orthorhombic InO4ScZn [#74] by PBE => cell length a 6.302 Å, lattice constant b 6.331 Å, c-axis lattice parameter 8.953 Å
orthorhombic platinum monogermanide by LDA => volume per atom 15.8 Å^3/atom [measured: volume = 16.14 Å³/atom (diffraction)]
rhombohedral GaInO3 [#155] by MACE-MPA-0 (machine-learned potential) => volume per atom 11.6 Å^3/atom [measured: GaInO3 (P63/mmc): volume = 11.42 Å³/atom (diffraction)]
orthorhombic Al4CuPt (110) [#67], 4.4 Å thin film by PBEsol => calculated bandgap 0.00 eV
Hf4S4Se3Te, two-dimensional crystal by HSE06 (remark: doubtful: it includes the strain energy of another functional's geometry) => mixing energy relative to isostructural HfSSe and HfSTe sheets -0.739 meV per atom
tetragonal ordered Cd0.2Zn0.8Se (100) [#119], 8.2 Å thin film by PBE => valence band maximum below the vacuum level 5.66 eV
α-quartz SiO2 [P3221], (0001) surface, 9.1 Å film by HSE06@PBE => calculated bandgap 5.64 eV [measured: bulk SiO2 (quartz, P3121): band gap = 9.0 eV (approximate)]
triclinic AsGa6N2P3 [#1] by PBEsol => enthalpy of mixing ΔH_mix from the Cmc21 end members Ga3P2N and Ga3As2N 2.854 meV per atom
NiAs2 [Fm-3m] by PBEsol => cell length a 5.782 Å, calculated density 7.167 g/cm³, nearest-neighbor distance averaged over all atoms 2.504 Å, minimum interatomic distance 2.504 Å [measured: NiAs2 (rammelsbergite, Pnnm): density = 7.1 g/cm³]
tetragonal CoMnPrSi2 (100) [#119], 4.0 Å thin film by PBEsol => work function Φ 3.95 eV
tetragonal GePb2 [#119] by PBE => cell length a 4.651 Å, c-axis lattice parameter 20.45 Å, calculated density 7.315 g/cm³, nearest-neighbor distance averaged over all atoms 2.848 Å, minimum interatomic distance 2.810 Å
Pb3CdS4 [R-3m], (11-20) surface, 10.2 Å film by HSE06 => calculated bandgap 1.15 eV
monoclinic Mo3SSe3Te2 [#8], two-dimensional crystal, layer count 2 by LDA (remark: doubtful) => valence band maximum below the vacuum level 5.34 eV
orthorhombic CdHg2Te5Zn2 [#44], neutral tellurium vacancy (next to 4 Zn), supercell size: 30 atoms, reference: pure elements by PBEsol => formation energy 3.07 eV
orthorhombic ordered Si0.5Sn0.5 [#51], sulfur-on-tin substitution, 1 of 16 replaced by PW91 (remark: doubtful: it includes the strain energy of another functional's geometry) => substitutional energy -0.83 eV
monoclinic AsGaP2Sb2 [#8] by PET-OMat-S+D3(BJ) (machine-learned potential) => volume per atom 26.7 Å^3/atom